Formula  Symmetry  System  measured  Method  Result
Sr₃Sc₂O₆  I4/mmm, tetragonal  -  -  DFT (PBEsol)  hole mass (harmonic mean over directions) 1.253 m_e; shear modulus (Hill average) 52.37 GPa; Young's modulus (Hill average) 135.9 GPa; elastic constant C11 171.9 GPa; elastic constant C12 110.7 GPa
Al₄SbP₃  P2₁, monoclinic  -  -  r2SCAN meta-GGA  volume 20.7 Å³/atom
Ga₅AlP₄Bi₂  Pmm2, orthorhombic  -  -  DFT (PBEsol)  density of states within about 0.4 eV of the Fermi level 0.070 states/eV per atom; shear modulus (Hill average) 36.22 GPa; Young's modulus (Hill average) 91.73 GPa; Poisson's ratio (Hill average) 0.266; longitudinal speed of sound in a polycrystal 4.586 km/s; transverse speed of sound in a polycrystal 2.588 km/s
Sr₂HfS₄  Pbam, orthorhombic  -  -  DD-RSH-CAM  calculated smallest direct gap 2.924 eV
Mn₂CoSn  F4̄3m, cubic  -  saturation moment per atom = 0.745 μB (polycrystal, 5 K, SQUID)  HSE06 hybrid DFT  net moment 2.27 μB/atom
BaSrGa₄O₈  P3̄1m, trigonal  -  -  DFT-LDA  mean electron mass 0.34 m_e
NiCu3In2  P-3m1  -  -  PET-OMat-S (machine-learned potential)  energy of formation 0.01 eV/atom
SnSi7  I-42m  -  -  PET-OMat-S (machine-learned potential)  mean lattice thermal conductivity at 300 K 36.76 W/(m K); lattice thermal conductivity across the c axis at 300 K 39.06 W/(m K); lattice thermal conductivity along the c axis at 300 K 32.15 W/(m K); mean lattice thermal conductivity at 300 K with a single isotope of each element 39.99 W/(m K)
α-Ta₂C  -  +0.8% biaxial strain in the (11-20) plane  -  r2SCAN meta-GGA  lowest optical phonon at the zone centre (negative if imaginary) 117.9 cm⁻¹
CaAl2Se3S  Ccc2  -  -  PET-OMAD-S (machine-learned potential)  transverse speed of sound in a polycrystal 2.340 km/s; elastic Debye temperature 270.0 K
Cu₂SiSe₃  Imm2, orthorhombic  at 1 GPa  Cu2SiSe3 (β, monoclinic, Cc) at ambient pressure: density = 5.15 g/cm³  r2SCAN meta-GGA  lattice constant a 3.869 Å; lattice constant b 11.50 Å; lattice constant c 5.511 Å; density 5.310 g/cm³; mean distance to the nearest neighbour 2.318 Å; shortest distance from Si to its first shell of neighbours 2.253 Å
Zn₃MoO₆  R3, rhombohedral  -2% biaxial strain in the (0001) plane  -  PET-MAD-S 1.6 (machine-learned potential)  energy relative to the unstrained cell 7.570 meV/atom; mean in-plane stress, positive in tension -5.811 GPa